Calculated properties

crystal, space group, case, functional, remark, result, experiment
orthorhombic TcMn4OsZn2C, No. 47, -, r2SCAN, -, magnetic moment 1.36 μ_B/atom, -
monoclinic Ca2PdZrO6, No. 4, -, r2SCAN, -, atomic volume 12.2 Å³/atom, -
rhombohedral Y4TiSb5, No. 166, -, r²SCAN+rVV10, -, E_f -1.19 eV per atom, -
trigonal cobalt disulfide (CoS2), No. 164, -, r²SCAN+rVV10, -, mass density 4.57 g cm⁻³; E_hull (compound itself excluded from the hull) 138 meV per atom; cohesive energy 4.08 eV per atom; density of states at the Fermi level 0.72 per eV per atom, "CoS2 (cattierite, Pa-3): density 4.82 g/cm³ (from X-ray cell)"
cubic aluminum phosphate (AlPO4), No. 215, -, r2SCAN, -, magnetic moment 0.00 μ_B/atom, -
cubic Ba4TiAs4, No. 218, -, HSEsol, -, magnetic moment 0.00 μ_B/atom, -
triclinic Cu3Ni2Al3S8, No. 1, -, r2SCAN, -, atomic volume 18.1 Å³/atom, -
monoclinic ordered MgSn0.5Ge0.5P2, No. 7, -, HSE06, -, theoretical lowest direct bandgap 2.39 eV, -
tetragonal ScNi2Ge2, No. 139, -, r2SCAN, -, E_f -0.60 eV per atom, -
Mn2CrSbS6, P-3m1, -, r²SCAN+rVV10, -, mass density 4.18 g cm⁻³; E_hull (compound itself excluded from the hull) 136 meV per atom; cohesive energy 3.88 eV per atom; density of states at the Fermi level 0.39 per eV per atom, -
orthorhombic Sr7CoRh2, No. 36, "double counting: fixed, bands: pbesol, kelvin: 600", PBEsol+DMFT at 600 K with a fixed double counting, -, magnetic-ion PDOS normalized to the total DOS at the poorer DMFT gap edge (0 when the gap is absent or determined by a wide band) 0.00 %, -
orthorhombic Ni7O8, No. 65, -, r²SCAN+U, -, highest magnetic moment on any atom 1.66 μ_B; saturation magnetization 0.00 T; energy of the lowest non-ferromagnetic order relative to the ferromagnetic state -81 meV per magnetic atom, -
rhombohedral Th2ScP2ON, No. 160, -, r2SCAN, -, shear elastic modulus 73 GPa; elastic modulus (E) 184 GPa, -
NbSbO4, Pna21, -, HSE06, -, theoretical lowest direct bandgap 3.87 eV; mass density 5.61 g cm⁻³; E_hull (compound itself excluded from the hull) -15 meV per atom, "band gap 3.1 eV (powder, diffuse reflectance), density 5.68 g/cm³ (stibiocolumbite)"
orthorhombic SrMg2Pt, No. 63, -, the RPA on formation and cohesion (on r²SCAN's orbitals), -, E_coh (RPA) 3.07 eV per atom; RPA formation energy -0.60 eV per atom, -
γ-molybdenum monocarbide, No. 187, -, r2SCAN, -, atomic volume 10.3 Å³/atom, -
orthorhombic BiHfTaO6, No. 33, -, HSE06, -, magnetic moment 0.00 μ_B/atom, -
BaPdSc2O6, P-1, -, r2SCAN, -, theoretical lowest direct bandgap 1.94 eV, -
monoclinic SrMn3O4(010) slab, No. 9, -, r²SCAN+U, -, surface formation energy 0.87 J/m^2, -
AlSiP, P3m1, -, r2SCAN, -, E_f -0.44 eV per atom, -
triclinic Sc2Ge2TeF13, No. 2, -, a fit to the RPA's screening (on r²SCAN's bands), -, inverse screening radius 1.30 Å⁻¹, -
orthorhombic TlMgGaF6(101) slab, No. 74, -, r2SCAN, -, surface formation energy 0.57 J/m^2, -
trigonal ScHf(CN2)2N, No. 158, -, r²SCAN+rVV10, -, mass density 4.62 g cm⁻³; E_hull (compound itself excluded from the hull) 58 meV per atom; cohesive energy 6.60 eV per atom, -
tetragonal Ba2CuCoN2, No. 136, -, r2SCAN, -, highest magnetic moment on any atom 1.53 μ_B; saturation magnetization 0.00 T; modulus of the electron spin polarization P(E_F) 0.00 %; energy of the lowest non-ferromagnetic order relative to the ferromagnetic state -6 meV per magnetic atom, -
BeB2O4, Pc, (011) surface, r2SCAN, may be polar, surface formation energy 1.64 J/m^2, -
SrRu2As2, I4/mmm, -, the RPA on formation and cohesion (on r²SCAN's orbitals), from grey As, RPA formation energy -0.68 eV per atom, -
Cr3Fe3BP2, P-62m, -, r2SCAN, -, atomic volume 10.9 Å³/atom, -
orthorhombic CrMnFeC, No. 33, -, r2SCAN, -, shear elastic modulus 114 GPa; elastic modulus (E) 274 GPa, -
orthorhombic SrTaCu2As3, No. 17, -, r2SCAN, -, atomic volume 21.3 Å³/atom, -
orthorhombic ZrFe2Co2Si2, No. 58, -, r2SCAN, -, atomic volume 13.0 Å³/atom, -
tetragonal RhPdZn2, No. 123, -, r2SCAN, -, mass density 10.43 g cm⁻³; E_hull (compound itself excluded from the hull) -14 meV per atom; cohesive energy 3.68 eV per atom; density of states at the Fermi level 0.22 per eV per atom, -
tetragonal LiHoCdP2, No. 119, -, r2SCAN, -, atomic volume 18.7 Å³/atom, -